Computed values

Sr3Hf2SnO9 in P4/mmm, at 2.5 GPa
functional: PBE
cell volume per atom: 13.9 Å3/atom

Ga4NSb3 in P-4m2
functional: PBEsol
cell volume per atom: 23.3 Å3/atom

Ti8N5 in P-4m2, biaxially strained by +0.75% in the (100) plane
functional: PET-MAD-S 1.6 (machine-learned potential)
cell volume per atom: 11.7 Å3/atom

KInSn2O6 in P4/mmm, at a pressure of 5 GPa
functional: r2SCAN
cell volume per atom: 12.6 Å3/atom

Ni2OSI2 in Pmm2
functional: optB88-vdW
cell volume per atom: 21.0 Å3/atom

FeHf2NbO8 in Cmm2
functional: LDA
cell volume per atom: 11.4 Å3/atom

Ag2H2OSe in Pm
functional: MACE-MPA-0 (machine-learned potential)
cell volume per atom: 16.8 Å3/atom

Eu2Ru5Ga9 in I4/mmm
functional: PBE+U
cell volume per atom: 16.7 Å3/atom

wurtzite boron phosphide
functional: rev-vdW-DF2
cell volume per atom: 11.7 Å3/atom
experiment: BP (F-43m): volume = 11.77 Å³/atom (diffraction)

simple cubic antimony
functional: WC
cell volume per atom: 29.0 Å3/atom
experiment: volume = 31.55 Å³/atom (diffraction)

BaCaTi2O6 in Amm2
functional: SevenNet-0 (machine-learned potential)
cell volume per atom: 13.4 Å3/atom

Ce3ZrO8 in C2/c, biaxially strained by +1.2% in the (010) plane
functional: PET-OMat-S (machine-learned potential)
cell volume per atom: 13.5 Å3/atom

Li2TiSiO5 (lithium titanium silicate) in P4/nmm, biaxially strained by +0.75% in the (001) plane
functional: r2SCAN
cell volume per atom: 10.1 Å3/atom

RuCuGa4 in Pmmm
functional: LDA
cell volume per atom: 14.9 Å3/atom

HfWN2 in P-3m1, biaxially strained by +0.5% in the (10-10) plane
functional: SevenNet-l3i5 (machine-learned potential)
cell volume per atom: 11.3 Å3/atom

In5Al3N8 in P3m1, -1.6% biaxial strain in the (0001) plane
functional: PBE
cell volume per atom: 13.6 Å3/atom